First-principles data

Calculations on tetragonal Ca2TiF6 [I4/mmm, tetragonal] with r2SCAN+U (remark: the magnetic order is undecided) yield a largest atomic magnetic moment of 1.50 μ_B, a saturation magnetization of 0.20 T and a magnetic energy difference ΔE = E_other − EFM (lowest-energy other order) of 0.0 meV per magnetic atom.

Calculations on rhombohedral CdMn2UO6 [R3, rhombohedral] with r2SCAN+U yield a largest atomic magnetic moment of 4.19 μ_B, a saturation magnetization of 0.00 T and a magnetic energy difference ΔE = E_other − EFM (lowest-energy other order) of -17 meV per magnetic atom.

With r2SCAN, we obtain for tetragonal VMo2Ge2 [P4/mbm, tetragonal] a largest atomic magnetic moment of 1.58 μ_B, a saturation magnetization of 0.00 T, a magnitude of the spin polarisation of the Fermi-level density of states of 0.00 % and a magnetic energy difference ΔE = E_other − EFM (lowest-energy other order) of -45 meV per magnetic atom.

Calculations on Li3MnC [P4/nmm] with r2SCAN yield a largest atomic magnetic moment of 1.95 μ_B, a saturation magnetization of 0.37 T, a magnitude of the spin polarisation of the Fermi-level density of states of 42 % and a magnetic energy difference ΔE = E_other − EFM (lowest-energy other order) of 6 meV per magnetic atom.

With r2SCAN+rVV10, we obtain for Ti2Te3 [R-3c] a largest atomic magnetic moment of 0.95 μ_B, a saturation magnetization of 0.18 T, a magnitude of the spin polarisation of the Fermi-level density of states of 97 % and a magnetic energy difference ΔE = E_other − EFM (lowest-energy other order) of 31 meV per magnetic atom.

Calculations on Cr2ReO6 [P42/mnm] with r2SCAN+U yield a largest atomic magnetic moment of 2.44 μ_B, a saturation magnetization of 0.88 T and a magnetic energy difference ΔE = E_other − EFM (lowest-energy other order) of 7 meV per magnetic atom. Measurements on it find an ordered moment of 1.63 μB (for Cr, 2 K, neutron powder diffraction).

With HSE06+D3, we obtain for FeInIrS5 [C2/m] a largest atomic magnetic moment of 3.32 μ_B, a saturation magnetization of 0.00 T and a magnetic energy difference ΔE = E_other − EFM (lowest-energy other order) of -98 meV per magnetic atom.

With r2SCAN, we obtain for CuZn3Ti4N8 [P1] a largest atomic magnetic moment of 0.41 μ_B, a saturation magnetization of 0.00 T and a magnetic energy difference ΔE = E_other − EFM (lowest-energy other order) of -39 meV per magnetic atom.

Calculations on monoclinic Th5FePd14 [C2/m, monoclinic] with r2SCAN (remark: the magnetic order is undecided) yield a largest atomic magnetic moment of 2.28 μ_B, a saturation magnetization of 0.04 T, a magnitude of the spin polarisation of the Fermi-level density of states of 2 % and a magnetic energy difference ΔE = E_other − EFM (lowest-energy other order) of 2 meV per magnetic atom.

Calculations on rhombohedral V6SiN7 [R-3m, rhombohedral] with r2SCAN (remark: the magnetic order is undecided) yield a largest atomic magnetic moment of 0.17 μ_B, a saturation magnetization of 0.04 T, a magnitude of the spin polarisation of the Fermi-level density of states of 51 % and a magnetic energy difference ΔE = E_other − EFM (lowest-energy other order) of 0.0 meV per magnetic atom.

Calculations on orthorhombic YZrIrO6 [Pca21, orthorhombic] with r2SCAN yield a largest atomic magnetic moment of 0.56 μ_B, a saturation magnetization of 0.00 T and a magnetic energy difference ΔE = E_other − EFM (lowest-energy other order) of -82.2 meV per magnetic atom.

Calculations on hexagonal YZr2Te3 [P-6m2, hexagonal] with r2SCAN+rVV10 (remark: the magnetic order is undecided) yield a largest atomic magnetic moment of 0.27 μ_B, a saturation magnetization of 0.06 T, a magnitude of the spin polarisation of the Fermi-level density of states of 67 % and a magnetic energy difference ΔE = E_other − EFM (lowest-energy other order) of 0.0 meV per magnetic atom.

Calculations on Cu2VO5 [C2/c] with r2SCAN yield a largest atomic magnetic moment of 0.55 μ_B, a saturation magnetization of 0.00 T and a magnetic energy difference ΔE = E_other − EFM (lowest-energy other order) of -41 meV per magnetic atom.

Calculations on B35 CoSn with r2SCAN yield a largest atomic magnetic moment of 1.11 μ_B, a saturation magnetization of 0.00 T, a magnitude of the spin polarisation of the Fermi-level density of states of 0.00 % and a magnetic energy difference ΔE = E_other − EFM (lowest-energy other order) of -26.6 meV per magnetic atom.

With r2SCAN+U, we obtain for trigonal SrMn(CO3)2 [P-31c, trigonal] a largest atomic magnetic moment of 4.29 μ_B, a saturation magnetization of 0.00 T and a magnetic energy difference ΔE = E_other − EFM (lowest-energy other order) of -4 meV per magnetic atom.

Calculations on triclinic Gd2V2O7 [P-1, triclinic] with r2SCAN+U (remark: the magnetic order is undecided) yield a largest atomic magnetic moment of 6.85 μ_B, a saturation magnetization of 0.73 T and a magnetic energy difference ΔE = E_other − EFM (lowest-energy other order) of 0.0 meV per magnetic atom.

Calculations on L21 Fe2TiSb with r2SCAN yield a largest atomic magnetic moment of 1.72 μ_B, a saturation magnetization of 0.00 T and a magnitude of the spin polarisation of the Fermi-level density of states of 0.00 %.

With r2SCAN, we obtain for tetragonal Fe2MnGe [P4/mmm, tetragonal] a largest atomic magnetic moment of 2.84 μ_B, a saturation magnetization of 1.76 T, a magnitude of the spin polarisation of the Fermi-level density of states of 24 % and a magnetic energy difference ΔE = E_other − EFM (lowest-energy other order) of 45.2 meV per magnetic atom. Experiment gives Fe2MnGe (hexagonal DO19, P63/mmc) a saturation moment per atom of 1.212 μB (5 K, vibrating sample magnetometry).

Calculations on tetragonal Ti2W7Fe [P4/mmm, tetragonal] with r2SCAN (remark: the magnetic order is undecided) yield a largest atomic magnetic moment of 2.00 μ_B, a saturation magnetization of 0.03 T, a magnitude of the spin polarisation of the Fermi-level density of states of 26 % and a magnetic energy difference ΔE = E_other − EFM (lowest-energy other order) of 1.7 meV per magnetic atom.

Calculations on orthorhombic ordered Sr0.5Ca0.5NdCo2 [Pmm2, orthorhombic] with r2SCAN (remark: 4f moments left out; the magnetic order is undecided) yield a largest atomic magnetic moment of 1.88 μ_B, a saturation magnetization of 0.39 T, a magnitude of the spin polarisation of the Fermi-level density of states of 17 % and a magnetic energy difference ΔE = E_other − EFM (lowest-energy other order) of 0.0 meV per magnetic atom.

With r2SCAN+U, we obtain for Sr2LaCoO5 [Pmma] a largest atomic magnetic moment of 2.90 μ_B, a saturation magnetization of 0.00 T and a magnetic energy difference ΔE = E_other − EFM (lowest-energy other order) of -21 meV per magnetic atom.

With r2SCAN+U, we obtain for monoclinic CaNiScO4 [P21, monoclinic] a largest atomic magnetic moment of 1.01 μ_B, a saturation magnetization of 0.00 T and a magnetic energy difference ΔE = E_other − EFM (lowest-energy other order) of -2 meV per magnetic atom.

With r2SCAN+U+rVV10, we obtain for orthorhombic Ni2PdSnO5 [Pmm2, orthorhombic] a largest atomic magnetic moment of 1.61 μ_B, a saturation magnetization of 0.00 T, a magnitude of the spin polarisation of the Fermi-level density of states of 0.00 % and a magnetic energy difference ΔE = E_other − EFM (lowest-energy other order) of -31 meV per magnetic atom.

Calculations on orthorhombic MnMoN [Pmn21, orthorhombic] with PBEsol yield a largest atomic magnetic moment of 2.11 μ_B, a saturation magnetization of 0.00 T, a magnitude of the spin polarisation of the Fermi-level density of states of 0.00 % and a magnetic energy difference ΔE = E_other − EFM (lowest-energy other order) of -18 meV per magnetic atom.